Calculated properties

We ran DFT-HSE06 on WCrB2 in Amm2, #38 and found that its volume is 9.2 Å³ per atom.

When CoGa in P213 is calculated with PET-OMat-S (machine-learned potential), the volume is 12.5 Å³ per atom. In the lab, CoGa (Pm-3m) shows a volume of 11.98 Å³/atom (diffraction).